Task: estimate the PET-OMat-S (machine-learned potential) result for Ti3NbMo4 in #123.
Answer: volume 16 Å³ per atom

Q: What does HSE06 hybrid DFT give for chalcopyrite copper indium disulfide (external pressure of 4.5 GPa)?
A: The calculated smallest direct gap is 1.481 eV.
In experiments on CuInS2 (I-42d) at ambient pressure, the band gap is 1.5 eV (optical absorption and thermoreflectance).

Task: estimate the PET-OMat-S (machine-learned potential) result for Fe6O in P-31m (remark: doubtful: the cell is unstable against strain in DFT).
Answer: bulk modulus 69 GPa

Task: estimate the TPSS result for Cs2BaGe2Te4 in C2/m (remark: doubtful: it includes the strain energy of another functional's geometry).
Answer: formation energy -0.9 eV per atom

Task: estimate the DFT-LDA result for In4Bi in #164 ([0001], [11-20] shear strain component = +1.2%).
Answer: density of states within about 0.2 eV of the Fermi level 0.395 states/eV per atom, energy relative to the unstrained cell 0.129 meV/atom and shear stress 0.135 GPa

Task: estimate the DFT (PBEsol) result for Cu3AsTe4 in #31.
Answer: volume 26 Å³ per atom

Q: What does MACE-MPA-0 (machine-learned potential) give for SnTe2 in P63mc (remark: doubtful: it includes the strain energy of another functional's geometry)?
A: The formation energy is -0.1 eV per atom.

Q: What does TPSS give for Ba2LuTaO6 in P4/mmm?
A: The calculated band gap is 0.4 eV.